First-principles data

HISS run on La2Al2O2Se3S (Pmc21) finished: electron band mass = 0.53 m_0
OFR2 run on ReRhCoSi (#216) finished: theoretical E_gap = 0.0 eV
PBEsol run on HfTiMo6 (#65) finished: ρ_calc = 10.56 g/cm3, average nearest-neighbour interatomic distance = 2.717 angstrom, lattice parameter a = 6.322 angstrom, b lattice parameter = 8.952 angstrom, c-axis lattice parameter = 4.456 angstrom, mean first-shell distance ⟨R⟩ for the Mo site = 2.821 angstrom
PET-OMAD-S (machine-learned potential) run on Y2ZrScP2 (#71) finished: volume = 20 A^3/atom
GAM run on SnSiO4 (I-4), +4.5% biaxial strain in the (001) plane finished: volume = 19 A^3/atom
r²SCAN run on barium monoaluminate (#40) finished: volume = 15 A^3/atom; vs expt.: BaAl2O4 (P6322): volume = 14.88 Å³/atom (diffraction)
PBEsol run on Al4BAs3Sb2 (R3m) finished: volume = 23 A^3/atom
r²SCAN run on Cs6OTe2 (#164) finished: volume = 43 A^3/atom
PBEsol run on SrAg2SiSTe3 (#8) finished: GH = 9.06 GPa, Young's modulus (Voigt–Reuss–Hill average) = 24.79 GPa, VRH Poisson's ratio = 0.367, polycrystalline P-wave velocity = 2.817 km s⁻¹, vt (polycrystal) = 1.290 km s⁻¹
HSE12s run on Heusler MnCo2Sn, +3.38% shear strain between [110] and [001] finished: theoretical E_gap = 0.0 eV
r²SCAN run on Co2NiIn2 (#160) finished: ρ_calc = 9.071 g/cm3, average nearest-neighbour interatomic distance = 2.584 angstrom, lattice parameter a = 4.312 angstrom, c-axis lattice parameter = 13.85 angstrom, ⟨dNN⟩ (In site, 14-fold coordination) = 2.867 angstrom
HISS run on cadmium cyanamide (#122), +0.75% biaxial strain in the (100) plane finished: theoretical E_gap = 4.5 eV
r²SCAN run on ZrZnAl2 (#123) finished: formation energy per atom = -0.5 eV per atom
LDA run on GaAlP2 (#115), -0.8% biaxial strain in the (110) plane finished: volume = 20 A^3/atom
PBEsol+DMFT run on inverse Heusler Mn2RuSn finished: long-time d-shell moment in the paramagnet (maximum over sites) = 3.649 μB, maximum short-time (τ = 0) d-shell moment = 3.792 μB
r²SCAN run on HgPbS2 (#8) finished: ρ_calc = 6.762 g/cm3, average nearest-neighbour interatomic distance = 2.592 angstrom, lattice parameter a = 12.86 angstrom, b lattice parameter = 4.223 angstrom, c-axis lattice parameter = 8.756 angstrom, β (conventional cell) = 102.9 degrees